{"compound": "WMoTe4", "system": "sheet, +6% uniaxial strain along a shortest lattice vector", "method": "PBE", "electron affinity (EA) [eV]": 4.03}
{"compound": "GaAlNP", "space_group": "Cm", "system": "-3% biaxial strain in the (010) plane, other dimensions held", "method": "PET-MAD-S 1.6 (machine-learned potential)", "E_strain [meV per atom]": 26.02, "mean in-plane stress (negative in compression) [GPa]": -9.834}
{"compound": "GaB2As3", "space_group": "Imm2", "system": "+0.5% biaxial strain in the (001) plane", "method": "PBE", "volume per atom [Å³/atom]": 16.9}
{"compound": "Mg2ZnO3", "space_group": "Immm", "method": "PBE", "calculated E_g (direct) [eV]": 3.602}
{"compound": "SiGe5N8", "space_group": "Pm", "system": "+1.5% biaxial strain in the (001) plane, other dimensions held", "method": "PET-MAD-S 1.6+D3(BJ) (machine-learned potential)", "E_strain [meV per atom]": 7.737, "mean in-plane stress (negative in compression) [GPa]": 6.813}
{"compound": "Ru4AsP", "space_group": "P4mm", "method": "LAK", "ΔH_f [eV atom⁻¹]": -0.18}
{"compound": "Mg3ZnSn2O8", "space_group": "R-3m", "system": "-0.8% uniaxial strain along [0001]", "method": "PBEsol", "volume per atom [Å³/atom]": 11.3}
{"compound": "PtPdSi2", "space_group": "P21/m", "method": "PBEsol", "N(E) within ~0.2 eV of E_F [states/eV per atom]": 0.250}
{"compound": "C5Si", "space_group": "P3m1", "method": "r²SCAN", "volume per atom [Å³/atom]": 7.2}
{"compound": "Zn2SSe", "space_group": "P6_3mc", "system": "+1% biaxial strain in the (0001) plane", "method": "PBE", "out-of-plane strain ε_⊥ for the (0001) orientation [%]": -0.583}
{"compound": "fcc lithium", "method": "PBEsol", "a-axis lattice constant [angstrom]": 4.312, "theoretical density [g/cc]": 0.575, "mean nearest-neighbor separation [angstrom]": 3.049, "lab value": "a = 4.388 Å (γ, cF4, cold worked below 72 K), density 0.5445 g/cm³ (ccp, 78 K)"}
{"compound": "stannite CFTS", "method": "PBE", "volume per atom [Å³/atom]": 20.1, "lab value": "volume 19.91 Å³/atom (diffraction)"}